HSE06@PBE gives the (0 1 0) surface of monoclinic InGaAlN3 [Cm] (4.9 Å thick) an ionization energy of 6.1 eV.

PBE predicts that an atomically thin sheet of CdZnCl4 has an ionization energy of 7.9 eV.

PBE0@PBE predicts that the (110) surface of ZnTe [F-43m] (4.3 Å film) has an ionization energy of 6.3 eV. In experiments on it, the ionisation energy is 5.76 eV ((110) face).

PBEsol predicts that a (010) surface slab of SrCaH4 (roughly 14 angstroms thick, using the ordered phase's crystallographic axes, outermost hydrogen atoms replaced by chlorine) has an ionization energy of 5.4 eV.

vdW-DF-cx predicts that the (0 1 0) surface of monoclinic Ga4As3Sb [Cm] (10.2 Å thick) has an ionization energy of 4.9 eV.

PBEsol gives the (0 1 0) surface of monoclinic ScAlN2 [C2/m] (7.6 Å thick) an ionization energy of 3.9 eV.

PBEsol gives the (1 1 0) surface of fluorite cadmium(II) fluoride [Fm-3m] (3.9 Å thick) an ionization energy of 7.9 eV. In experiments on CdF2 (Fm-3m), the ionisation energy is 11.7 eV (photoemission threshold, Ar-sputtered and annealed surface, UPS).

PBE+U+D3(BJ) predicts that the (11-20) surface of Cu2InAlO4 [P-3m1] (6.2 Å film) has an ionization energy of 5.0 eV.